Computed values

In the lab, ZnGeP2 (I-42d) shows a highest zone-centre phonon of 399 cm⁻¹ (optical phonon spectroscopy). According to PET-OMAD-S+D3(BJ) (machine-learned potential), chalcopyrite zinc germanium diphosphide (I-42d) (remark: without LO-TO splitting) has a maximum zone-center phonon frequency (no LO-TO splitting) of 400 cm-1.